Simulation summary

Crystal & Space group & System & Method & Remark & Result & experimental value \\
\hline
Cu2SiO4 & I-42d & +1.6% biaxial strain in the (001) plane & PET-OMat-S (machine-learned potential) & - & lowest optical phonon at the zone centre (negative if imaginary) 65.41 cm⁻¹ & - \\
In$_{2}$SrI$_{4}$ & #12 & - & LDA & - & mean electron mass 0.38 electron masses & - \\
PtRhWV & #47 & strained +1.5% in shear between [100] and [001] & PET-OMat-S (machine-learned potential) & - & energy relative to the unstrained cell 1.622 meV/atom; shear stress 2.391 GPa & - \\
Al$_{2}$Ru & #62 & - & rSCAN & - & density of states within about 0.4 eV of the Fermi level 0.364 states/eV per atom & - \\
In2Te3 & I41md & - & PBEsol & - & volume 40.6 Å³ per atom & In2Te3 (F-43m): volume = 35.18 Å³/atom (diffraction) \\
SnCdCu$_{2}$S$_{2}$Se$_{2}$ & #5 & - & TASK & - & calculated band gap 0.53 eV & - \\
orthorhombic Pb2SnSTeSe & Imm2, orthorhombic & - & PBEsol & doubtful: it relaxed to a cell whose proportions differ from the given one's by over 8% & lowest optical phonon at the zone centre (negative if imaginary) -45.92 cm⁻¹ & - \\
AlNb & #227 & in the unit cell of WAl & HSE06 & doubtful & mean Fermi velocity 6.019 10⁵ m/s & - \\
Mn$_{6}$SiGe$_{2}$ & #189 & - & MACE-MPA-0 (machine-learned potential) & doubtful: it relaxed to a cell whose proportions differ from the given one's by over 8% & energy of formation -0.20 eV per atom & - \\
Sn2Te5 & C2/m & - & r2SCAN & - & energy of formation -0.10 eV per atom & - \\
Zn$_{2}$CdMgO$_{4}$ & #111 & - & PBEsol+D3(BJ) & - & calculated smallest direct gap 0.752 eV & - \\
HgCd$_{4}$S$_{3}$Te$_{2}$ & #160 & - & Stillinger-Weber (force field) & - & volume 28.2 Å³ per atom & - \\
ZrCdK$_{2}$O$_{4}$ & #82 & - & MACE-MPA-0 (machine-learned potential) & doubtful: it relaxed to a cell whose proportions differ from the given one's by over 8% & elastic constant C44 18.34 GPa; Poisson's ratio (Hill average) 0.344; longitudinal speed of sound in a polycrystal 3.164 km/s; transverse speed of sound in a polycrystal 1.543 km/s; elastic Debye temperature 190.3 K & - \\
SnHgAgCuSe$_{2}$Te$_{2}$ & #5 & - & PBEsol & - & volume 28.3 Å³ per atom & - \\
Bi$_{2}$KCsO$_{4}$ & #5 & - & LDA & - & calculated smallest direct gap 1.878 eV & - \\
TlIrTe2 & P-3m1 & - & SevenNet-0 (machine-learned potential) & - & volume 28.5 Å³ per atom & - \\